Computed values

Cs3AuTe [P63/mmc]
functional: PET-OMAD-S (machine-learned potential)
cell volume per atom: 60.7 A^3/atom

PtNi3GeSi3 [Pm], uniaxial strain ε = +3% along [100]
functional: r2SCAN meta-GGA
cell volume per atom: 13.2 A^3/atom

Na2NiF6 [Fm-3m]
functional: PET-OMat-S (machine-learned potential)
cell volume per atom: 12.5 A^3/atom

HfSnSe4 [P-3m1], biaxially strained by +1.6% in the (0001) plane
functional: PBE+D3(BJ)
cell volume per atom: 25.6 A^3/atom

RbOs2O6 [Fd-3m], +1% biaxial strain in the (001) plane
functional: DFT (PBEsol)
cell volume per atom: 14.6 A^3/atom
measured: unstrained RbOs2O6 (Fd-3m): volume 14.37 Å³/atom (300 K, diffraction)

LiYHfZrO6 [I-4]
functional: RPBE
cell volume per atom: 13.3 A^3/atom

Zn6SSe2Te3 [P3m1]
functional: PET-OMat-S (machine-learned potential)
cell volume per atom: 26.0 A^3/atom

ScAlN2 [C2/m]
functional: SevenNet-l3i5 (machine-learned potential)
cell volume per atom: 10.0 A^3/atom

ordered Hf0.5Zr0.5N [P4/mmm]
functional: RPBE
cell volume per atom: 12.1 A^3/atom

YRu3Si2 [P6/mmm], biaxially strained by -3% in the (10-10) plane
functional: DFT (PBEsol)
cell volume per atom: 15.3 A^3/atom

Y2Fe15Ga2 [R-3m]
functional: DFT (PBE)
cell volume per atom: 13.3 A^3/atom

half-Heusler VRuSb [F-43m]
functional: r2SCAN+SOC
cell volume per atom: 18.1 A^3/atom